Ge1 Si1 (I-4m2); DFT (LDA); mean atomic volume 16.3 A^3/atom
CuPt-ordered InGaP2, -2.4% biaxial strain in the (10-10) plane; PET-OMat-S+D3(BJ) (machine-learned potential); mean atomic volume 22.2 A^3/atom
B4 zinc monoxide; DFT-PBEsol; mean atomic volume 11.8 A^3/atom [expt.: volume 11.90 Å³/atom (293 K, diffraction)]
Co1 Lu1 Mn1 O4 (R3m); DFT-PBE; mean atomic volume 12.2 A^3/atom
trigonal elemental selenium, -2.4% biaxial strain in the (10-10) plane; PBE+D3(BJ); mean atomic volume 24.1 A^3/atom [expt.: unstrained Se (P3121): volume 27.26 Å³/atom (diffraction)]
cadmium tin diphosphide (R3m); DFT (LDA); mean atomic volume 24.7 A^3/atom
stannic sulfide (Fd-3m), +2.25% biaxial strain in the (001) plane; PBE+D3(BJ); mean atomic volume 23.9 A^3/atom
wurtzite cadmium monosulfide (P6_3mc), +3% uniaxial strain along [11-20]; Stillinger-Weber (force field); mean atomic volume 25.3 A^3/atom [expt.: unstrained CdS (P63mc): volume 25.12 Å³/atom (diffraction)]